1. YVAl6 (space group Cmmm), Amm2 order with 80% unlike pairs: PBEsol volume 16.6 Å³ per atom
2. ZrSiSe4 (space group P-4m2), at a pressure of 4 GPa: PBEsol volume 21.2 Å³ per atom
3. AgCuPdSn (space group R3m), at a pressure of 3 GPa: r2SCAN volume 15.9 Å³ per atom
4. PbTaCSn (space group P3m1): r2SCAN+rVV10 volume 21.0 Å³ per atom
5. La3Sc2N5 (space group C2/m), +1.5% equibiaxial strain in (001): MACE-MPA-0+D3(BJ) (machine-learned potential) volume 15.5 Å³ per atom
6. wurtzite gallium(III) nitride, +3.6% equibiaxial strain in (11-20): GFN1-xTB (tight binding) volume 13.6 Å³ per atom; vs measured: unstrained GaN (P63mc): volume = 11.52 Å³/atom (diffraction)
7. SrPbZr2O6 (space group P4/mmm): PBEsol volume 14.1 Å³ per atom
8. NaLi5As2 (space group P3m1): PBEsol volume 17.5 Å³ per atom
9. Zr4AlN3 (space group P63/mmc): PBE volume 14.3 Å³ per atom
10. MgH4ZnO4 (space group P2/m), -1.2% biaxial strain in the (100) plane: PBE+D3(BJ) volume 7.9 Å³ per atom
11. La3LuO6 (space group P3m1): PBEsol volume 15.1 Å³ per atom
12. SiGe (space group P3m1): PET-OMat-S (machine-learned potential) volume 22.0 Å³ per atom